Simulation summary

Ge3SSeTe (I4mm) by DFT (PBEsol) => calculated minimum vertical band gap 0.377 eV
GaAl2Sb3 (P3m1) by PBEsol0 => calculated minimum vertical band gap 1.530 eV
monoclinic ordered AlP0.75As0.25 (Cm) by PBE0@PBE => calculated minimum vertical band gap 3.088 eV
monoclinic HfO2 (C2/m) by PBEsol+U => calculated minimum vertical band gap 5.079 eV; vs lab value: HfO2 (monoclinic, P21/c): smallest direct gap = 5.61 eV (powder, 300 K, diffuse reflectance)
trigonal ordered In0.5Ga0.5N (P3m1) by HSE06@PBE => calculated minimum vertical band gap 1.076 eV; vs lab value: In0.5Ga0.5N (alloy, wurtzite, P63mc): band gap = 1.75 eV (film, 295 K, optical absorption)
rhombohedral ordered Si0.5Ge0.5 (R-3m), (0001) biaxial strain, ε = +1% by PBE0@PBE => calculated minimum vertical band gap 1.747 eV
TiO2-B, +1.2% uniaxial deformation along [010] by GFN1-xTB (tight binding) => calculated minimum vertical band gap 2.108 eV; vs lab value: unstrained TiO2 (anatase, I41/amd): smallest direct gap = 3.98 eV (experiment quoted from earlier work)
δ-GaSe (P63mc), +1% uniaxial strain along [11-20] by r2SCAN+D3(BJ) => calculated minimum vertical band gap 1.335 eV; vs lab value: GaSe (P63mc): band gap = 3.5 eV (film, 1 layer, 77 K, scanning tunnelling spectroscopy)
tetragonal LaSi2NbO8 (I-4m2), (001) plane strained biaxially by +2.25%, remaining dimensions unchanged by PBE0@PBE => calculated minimum vertical band gap 4.935 eV
rhombohedral Al2LuLaO6 (R32), (0001) biaxial strain, ε = +1.2% by HSE06@PBE (remark: doubtful: the result may have an error that comes from the set-up or the analysis) => calculated minimum vertical band gap 7.112 eV
trigonal Mg2CaAs2 (P-3m1), (0001) biaxial strain, ε = +1.6% by DFT (PBE) => calculated minimum vertical band gap 1.336 eV
trigonal Pb2SbCl (P3m1) by r2SCAN meta-GGA => calculated minimum vertical band gap 0.856 eV
monoclinic V2ZnCdO7 (C2), (001) biaxial strain, ε = +2.25% by HSE03 => calculated minimum vertical band gap 3.706 eV
CdGa2GeN4 (I-4), -0.75% biaxial strain in the (001) plane by HSE06@PBE => calculated minimum vertical band gap 2.103 eV
orthorhombic AlBiO3 (Imma) by LAK => calculated minimum vertical band gap 2.530 eV
tetragonal HgCd2Te3 (I-4m2) by HSE06@PBE => calculated minimum vertical band gap 0.888 eV
orthorhombic ordered Cd0.5Mg0.5S0.5Se0.5 (Pmm2) by r2SCAN meta-GGA => calculated minimum vertical band gap 2.170 eV
cubic perovskite PbCsF3, (001) biaxial strain, ε = +1.5% by rSCAN => calculated minimum vertical band gap 3.402 eV
Ga2AlPAs2 (Cm) by PBE0@PBE => calculated minimum vertical band gap 2.719 eV
monoclinic Ag2CO3 (C2/c), cell parameters taken from K2CO3 by HSE06 hybrid DFT => calculated minimum vertical band gap 2.054 eV
monoclinic NbTaO5 (C2/m) by HSE06@PBE => calculated minimum vertical band gap 3.711 eV
WMoS2Se2 (P3m1), +1% biaxial strain in the (0001) plane by GLLB-SC => calculated minimum vertical band gap 1.620 eV; vs lab value: WMoS2Se2 (alloy, P63/mmc): optical gap = 1.74 eV (nanostructure, UV-Vis absorbance)
hexagonal ThRb2F6 (P-62m), cell parameters taken from K2ThF6 by HSE06 hybrid DFT => calculated minimum vertical band gap 9.161 eV
tetragonal ordered LiTa0.5Nb0.5O3 (P4/mmm) by DFT (PBE) => calculated minimum vertical band gap 2.079 eV